Simulation summary

Formula; Symmetry; System; experimental value; Theory; Remark; Result
Zr3GaN2; P63/mmc; Al substituting for Ga, 1 in 6; -; r²SCAN; -; "length of lattice vector a 3.236 Å; unit cell dimension c 19.50 Å; average distance from the dopant site to its 12 nearest neighbors 3.084 Å; lattice volume change on a per-atom basis 0.199 %"
triclinic Ag2Mo2O7; -; tungsten dopant on a molybdenum site (WMo) (4-fold site), site fraction 1/8; -; HSE06; doubtful: this method may have relaxed the cell to another structure than the given one; "length of lattice vector a 6.033 Å; lattice parameter b 7.651 Å; unit cell dimension c 7.714 Å"
Hf3Te; I-4; -; -; r²SCAN; -; "length of lattice vector a 11.22 Å; unit cell dimension c 5.595 Å; mass density 12.51 g cm⁻³; ⟨d_NN⟩ 2.870 Å; average distance from Te to its 9 nearest neighbors 2.930 Å"
Ir5Al6; C2/m; Zn substituting for Al (12-fold site), 1 in 18; -; r²SCAN; -; "length of lattice vector a 7.214 Å; lattice parameter b 12.71 Å; unit cell dimension c 4.228 Å; average distance from the dopant site to its 12 nearest neighbors 2.782 Å; lattice volume change on a per-atom basis 0.072 %"
monoclinic LaSe2; P2_1/c, No. 14; -; -; r²SCAN; -; "length of lattice vector a 8.621 Å; lattice parameter b 4.289 Å; unit cell dimension c 8.564 Å"
MgAgSn; I4/mmm; -; -; r²SCAN; doubtful: the k-mesh, or the interpolation on it, may be too coarse; "length of lattice vector a 3.208 Å; unit cell dimension c 25.16 Å"
full-Heusler Co2FeAl; -; titanium dopant on an aluminum site (TiAl), site fraction 1/8; -; r²SCAN; doubtful; "length of lattice vector a 5.682 Å; average distance from the dopant site to its 8 nearest neighbors 2.458 Å; lattice volume change on a per-atom basis 1.224 %"
trigonal HgZn2S2Se; P3m1, No. 156; thallium dopant on a mercury site (TlHg), site fraction 1/4; -; r²SCAN; -; "length of lattice vector a 3.991 Å; unit cell dimension c 10.02 Å; average distance from the dopant site to its 4 nearest neighbors 2.692 Å; lattice volume change on a per-atom basis 1.695 %"
L10 AuCu; -; lead dopant on a gold site (PbAu), site fraction 1/16; -; r²SCAN; -; "length of lattice vector a 2.950 Å; unit cell dimension c 3.400 Å; average distance from the dopant site to its 12 nearest neighbors 2.843 Å; lattice volume change on a per-atom basis 1.688 %"
cubic Ti6PtSn; Pm-3, No. 200; gold dopant on a platinum site (AuPt), site fraction 1/4; -; r²SCAN; -; "length of lattice vector a 5.127 Å; average distance from the dopant site to its 12 nearest neighbors 2.879 Å; lattice volume change on a per-atom basis 0.499 %"
trigonal Mn4FeGe3; P-31m, No. 162; -; -; r²SCAN; -; "length of lattice vector a 7.197 Å; unit cell dimension c 4.952 Å"
tetragonal WPd9Zn2; P4/mmm, No. 123; platinum dopant on a palladium site (PtPd) (site 2 of 4), site fraction 1/36; -; r²SCAN; -; "length of lattice vector a 3.872 Å; unit cell dimension c 11.74 Å; average distance from the dopant site to its 12 nearest neighbors 2.739 Å; lattice volume change on a per-atom basis 0.028 %"
hexagonal YHg3; P6_3/mmc, No. 194; -; a = 6.528, c = 4.86 Å (Ni3Sn type); r²SCAN; -; "length of lattice vector a 6.618 Å; unit cell dimension c 4.930 Å"
D022 TaAl3; I4/mmm, No. 139; nickel dopant on a tantalum site (NiTa), site fraction 1/9; -; r²SCAN; -; "length of lattice vector a 3.837 Å; unit cell dimension c 8.427 Å; average distance from the dopant site to its 12 nearest neighbors 2.766 Å; lattice volume change on a per-atom basis -0.834 %"
hexagonal Mg6CoSn2; P-62m, No. 189; gold dopant on a magnesium site (AuMg) (13-fold site), site fraction 1/18; -; r²SCAN; -; "length of lattice vector a 8.119 Å; unit cell dimension c 3.233 Å; average distance from the dopant site to its 13 nearest neighbors 3.124 Å; lattice volume change on a per-atom basis -0.749 %"
tetragonal Ir2PdZn4; I4/mmm, No. 139; platinum dopant on a palladium site (PtPd), site fraction 1/4; -; r²SCAN; -; "length of lattice vector a 5.949 Å; unit cell dimension c 5.943 Å; average distance from the dopant site to its 8 nearest neighbors 2.579 Å; lattice volume change on a per-atom basis 0.117 %"
2H-ScCuO2; P63/mmc; -; a = 3.216, c = 11.408 Å (50 K, diffraction); PBEsol; -; "length of lattice vector a 3.203 Å; unit cell dimension c 11.28 Å"
B2 CoSi; -; tantalum dopant on a cobalt site (TaCo), site fraction 1/16; -; r²SCAN; -; "length of lattice vector a 2.792 Å; average distance from the dopant site to its 8 nearest neighbors 2.497 Å; lattice volume change on a per-atom basis 3.218 %"
NiAg2CuO4; P2/m; Mg substituting for Ni, 1 in 4; -; PBEsol; -; "length of lattice vector a 5.141 Å; lattice parameter b 2.924 Å; unit cell dimension c 6.294 Å; average distance from the dopant site to its 6 nearest neighbors 2.059 Å; lattice volume change on a per-atom basis 0.262 %"
In4NPAs2; P-42m; -; -; r²SCAN; -; "length of lattice vector a 5.769 Å; unit cell dimension c 5.785 Å"
tetragonal Ca4Bi2Sb; I-42d, No. 122; cadmium dopant on a bismuth site (CdBi), site fraction 1/8; -; r²SCAN; -; "length of lattice vector a 9.590 Å; unit cell dimension c 9.652 Å; average distance from the dopant site to its 8 nearest neighbors 3.533 Å; lattice volume change on a per-atom basis 0.699 %"
CaMgF4; C2/c; -; -; HSE06; -; "length of lattice vector a 6.950 Å; lattice parameter b 10.93 Å; unit cell dimension c 5.095 Å; mass density 3.125 g cm⁻³; ⟨d_NN⟩ 2.014 Å; β (conventional cell) 129.6 °"
triclinic Sb2SeTe2; P-1, No. 2; chlorine dopant on a selenium site (ClSe) (6-fold site), site fraction 1/6; -; r²SCAN+D3(BJ); -; "length of lattice vector a 4.283 Å; lattice parameter b 11.04 Å; unit cell dimension c 11.26 Å; average distance from the dopant site to its 6 nearest neighbors 3.128 Å; lattice volume change on a per-atom basis 0.851 %"
tetragonal Ti5In2Sb; I4/mmm, No. 139; -; -; r²SCAN; -; "length of lattice vector a 4.171 Å; unit cell dimension c 16.83 Å; mass density 6.699 g cm⁻³; ⟨d_NN⟩ 2.915 Å; min. internuclear distance 2.903 Å"
cubic ZrCoNiZn; F-43m, No. 216; -; -; r²SCAN; -; "length of lattice vector a 6.018 Å; mass density 8.356 g cm⁻³; ⟨d_NN⟩ 2.606 Å; average distance from Zr to its 8 nearest neighbors 2.606 Å"
monoclinic ScBi2AlO6; P2_1/c, No. 14; -; -; PBEsol; -; "length of lattice vector a 5.431 Å; lattice parameter b 5.604 Å; unit cell dimension c 9.482 Å; mass density 8.220 g cm⁻³; ⟨d_NN⟩ 2.024 Å; β (conventional cell) 124.9 °"
Li2EuGeS4; I-42m; -; a = 6.545, c = 7.696 Å; PBEsol; -; "length of lattice vector a 6.489 Å; unit cell dimension c 7.469 Å"
H3Fe2O3Cl; R-3m; Cr substituting for Fe (4-fold site), 1 in 8; -; r²SCAN; -; "length of lattice vector a 6.961 Å; unit cell dimension c 14.36 Å; average distance from the dopant site to its 4 nearest neighbors 2.036 Å; lattice volume change on a per-atom basis 1.067 %"
orthorhombic Sr2Au4Ge3Sb; C222, No. 21; lanthanum dopant on a strontium site (LaSr), site fraction 1/6; -; r²SCAN; -; "length of lattice vector a 6.393 Å; lattice parameter b 6.415 Å; unit cell dimension c 10.98 Å; average distance from the dopant site to its 17 nearest neighbors 3.512 Å; lattice volume change on a per-atom basis -0.332 %"
tetragonal CaMgLa2; P4/mmm, No. 123; zirconium dopant on a calcium site (ZrCa), site fraction 1/8; -; r²SCAN; -; "length of lattice vector a 4.054 Å; unit cell dimension c 8.515 Å; average distance from the dopant site to its 14 nearest neighbors 3.816 Å; lattice volume change on a per-atom basis -2.649 %"
orthorhombic Ca2Bi2O7; Imma, No. 74; antimony dopant on a bismuth site (SbBi) (site 1 of 2), site fraction 1/8; -; r²SCAN; -; "length of lattice vector a 7.608 Å; lattice parameter b 10.58 Å; unit cell dimension c 7.631 Å; average distance from the dopant site to its 6 nearest neighbors 1.996 Å; lattice volume change on a per-atom basis -1.222 %"
AgIn4; I4/mmm; -; -; r²SCAN; -; "length of lattice vector a 3.304 Å; unit cell dimension c 21.91 Å; mass density 7.879 g cm⁻³; ⟨d_NN⟩ 3.132 Å; min. internuclear distance 3.018 Å"